Simulation summary

[r2SCAN+D4] GaAlB3N5 in R3m, No. 160: volume = 8 A^3/atom
[GGA-PBEsol] CdGaAsSe in R3m, No. 160: bulk modulus B = 59 GPa
[GGA-PBEsol] Ta3In in Pm-3n, No. 223, at 6 GPa (remark: without LO-TO splitting): ω_max(Γ) = 221 cm^-1
[GGA-PBEsol] barium triselenide (BaSe3) in P4/mbm, No. 127: volume = 26 A^3/atom; vs experiment: BaSe3 (P-421m): volume 28.15 Å³/atom (diffraction)
[HSE] VPt3 in Pm-3m, -2% uniaxial strain along [111] (remark: without LO-TO splitting): ω_max(Γ) = 220 cm^-1
[rSCAN] RbKNaP in P63mc, No. 186: hole effective mass (harmonic mean over directions) = 1.100 m_e
[GGA-PBEsol] PdPbF6 in R-3, No. 148 (remark: doubtful: two programs disagree under PBEsol): ν_VRH = 0.085
[PET-OMAD-S (machine-learned potential)] ordered Sn0.4Si0.1Ge0.5 in R3m, No. 160, at 0.5 GPa: volume = 27 A^3/atom
[BLYP] Au3PS4 in P-43m, No. 215 (remark: without LO-TO splitting): ω_max(Γ) = 349 cm^-1
[N12] YTi2InC in P4/mmm (remark: without LO-TO splitting): ω_max(Γ) = 619 cm^-1
[PET-OMat-S+D3(BJ) (machine-learned potential)] AlTe in R-3m, +0.75% biaxial strain in the (0001) plane: E_strained − E_unstrained = 0.886 meV per atom, average in-plane stress (σ_xx + σ_yy)/2 (tensile > 0) = 0.612 GPa
[WC] Y4P3Se in I4/mmm, No. 139: N(E) within ~0.2 eV of E_F = 0.215 states/eV per atom
[DD-r2SCANH] CdMg4S4Se in I-4m2: calculated minimum vertical band gap = 4.568 eV
[GGA-PBEsol] La5YAu4Zn2 in I4mm, No. 107: polycrystalline longitudinal sound velocity = 3.215 km/s, aggregate shear-wave velocity V_S = 1.536 km/s, Debye characteristic temperature from elastic data = 176.1 K
[r²SCAN] Ti3NbGa2N2 in P3m1, No. 156: N(E) within ~0.2 eV of E_F = 0.472 states/eV per atom
[GGA-PBEsol] Li2TlGaTe4 in I-4, No. 82, -1% uniaxial strain along [001]: volume = 31 A^3/atom
[GGA-PBEsol] Mg3Hf2TiIr3Al3 in Imm2, No. 44: aggregate shear-wave velocity V_S = 2.663 km/s, Debye characteristic temperature from elastic data = 353.7 K
[r²SCAN] In2GaAl3N6 in P31m: hole effective mass (harmonic mean over directions) = 0.541 m_e
[r²SCAN] SrAlInSnO6 in R3, No. 146, +2% biaxial strain in the (11-20) plane: ε_s = 10
[r2SCAN+SOC] isoferroplatinum (FePt3), -1.5% uniaxial strain along [110] (remark: not the ground state): N(E) within ~0.2 eV of E_F = 0.753 states/eV per atom, max. atomic spin moment m_s = 3.494 μ_B, max. abs. orbital moment on a single atom = 0.074 μ_B; vs experiment: unstrained FePt3 (Pm-3m): ordered moment 3.3 μB (for Fe)
[r²SCAN] CuAu2Zn in P4/mmm, No. 123: N(E) within ~0.2 eV of E_F = 0.294 states/eV per atom, orientationally averaged unscreened plasma frequency = 8.530 eV, ab-plane unscreened plasma frequency = 8.813 eV, c-axis unscreened plasma energy = 7.935 eV, mean ρ_0 × λ over crystal directions = 8.358 10⁻¹⁶ Ω m², in-plane ρ_0 × λ (⊥ c) = 7.861 10⁻¹⁶ Ω m²
[SevenNet-0 (machine-learned potential)] wurtzite ZnSe in P63mc, +1.8% shear strain between [11-20] and [1-100]: E_strained − E_unstrained = 0.510 meV per atom, shear component of the stress tensor = 0.383 GPa
[HSE] TiIrCoAl in F-43m, No. 216: bulk modulus B = 200 GPa
[GGA-PBEsol] Rb2KTeH in P4/mmm, +3% uniaxial strain along [100], other dimensions held (remark: without LO-TO splitting): ω_max(Γ) = 696 cm^-1